{"compound": "Cd2Hg5S7", "space_group": "R3m", "method": "Stillinger-Weber (force field)", "bulk modulus K [GPa]": 66}
{"compound": "tetragonal Ta₂Ni₂Au", "space_group": "P4/mbm, no. 127", "method": "GGA-PBEsol", "near-Fermi-level density of states (DOS, window half-width ≈ 0.2 eV) [states/eV per atom]": 0.920}
{"compound": "rhombohedral HfWCSi", "space_group": "R3m, no. 160", "system": "at 20 GPa", "method": "r²SCAN", "remark": "doubtful: the average over energy may be far from the value at the Fermi level itself, and can even change the other way", "near-Fermi-level density of states (DOS, window half-width ≈ 0.2 eV) [states/eV per atom]": 0.266}
{"compound": "hexagonal NaFeH₃", "space_group": "P6₃/mmc, no. 194", "system": "spins up-up-down-down", "method": "HSE", "net magnetization [μB per atom]": 0.00}
{"compound": "triclinic MgCdCoAs₂O₈", "space_group": "P1, no. 1", "system": "+0.8% biaxial strain in the (001) plane", "method": "r²SCAN", "remark": "doubtful: the result may have an error that comes from the set-up or the analysis", "average electron effective mass [m₀]": 0.45}
{"compound": "yttrium iron garnet (YIG)", "method": "SevenNet-0 (machine-learned potential)", "V/N [Å^3/atom]": 12.4, "experiment": "volume 11.85 Å³/atom (diffraction)"}
{"compound": "Sn4Se3Te", "space_group": "Cmmm", "system": "+1.2% biaxial strain in the (010) plane", "method": "r²SCAN", "length of lattice vector a [Å]": 8.739, "lattice parameter b [Å]": 12.20, "lattice constant c [Å]": 4.370, "mass density [g/cc]": 5.984, "⟨dNN⟩ [Å]": 3.027, "distance from selenium to the closest atom in its first coordination shell [Å]": 2.980}
{"compound": "hexagonal TiIrSi", "space_group": "P-62m, no. 189", "method": "GGA-PBEsol", "E_form [eV per atom]": -1.01}